Calculated properties

With HSE06 hybrid DFT, we obtain for tetragonal BaNi2Ti2O7 (#139) (remark: not the ground state) a magnetization M of 0.33 μ_B/atom.

Calculations on tetragonal CoPt2Pd (#123) with r²SCAN+rVV10 yield a magnetization M of 0.77 μ_B/atom.

Calculations on hexagonal ZrVP (#189) (on the lattice of ZrMoP) with DFT (PBEsol) yield a magnetization M of 0.32 μ_B/atom.

With mBEEF, we obtain for tetragonal Ba2Ag2CoO2Se2 (#139) a magnetization M of 0.30 μ_B/atom.

With PBEsol+U, we obtain for tetragonal GdVO4 (#125) (-2% uniaxial strain along [110]) a magnetization M of 1.17 μ_B/atom.

Calculations on orthorhombic Co3Cu (#71) with DFT (PBEsol) yield a magnetization M of 1.24 μ_B/atom.

With DFT-LDA, we obtain for tetragonal Mn2CoZn (#99) a magnetization M of 1.64 μ_B/atom.

Calculations on tetragonal Ni5Ag (#123) with DFT (PBEsol) yield a magnetization M of 0.48 μ_B/atom.

Calculations on tetragonal CoNiCu2 (#119) with HSE06 hybrid DFT (remark: doubtful: the cells may be in different spin or electronic states, so their differences needn't come from the stated change) yield a magnetization M of 0.71 μ_B/atom.

With HSE12s, we obtain for VGaF6 (R-3) (+2.25% biaxial strain in the (0001) plane) a magnetization M of 0.25 μ_B/atom.

With r2SCAN meta-GGA, we obtain for monoclinic CuSeO3 (#11) (on the lattice of AgSeO3) a magnetization M of 0.20 μ_B/atom. Experiment gives unstrained CuSeO3 (Pnma) a saturation moment per atom of 0.14 μB (powder, magnetometry).

Calculations on rhombohedral VMoF6 (#148) with DFT (PBEsol) yield a magnetization M of 0.62 μ_B/atom.

With rVV10+SOC, we obtain for trigonal Re3S3Se2Te (#156) a magnetization M of 0.09 μ_B/atom.

Calculations on trigonal Co2Pt (#164) with optB86b-vdW yield a magnetization M of 1.24 μ_B/atom.

Calculations on tetragonal HfTiMoCo (#99) (on the lattice of HfTiMoPt) with WC yield a magnetization M of 0.10 μ_B/atom.

Calculations on cubic ErMnCo4 (#216) with HSE06 hybrid DFT yield a magnetization M of 2.24 μ_B/atom.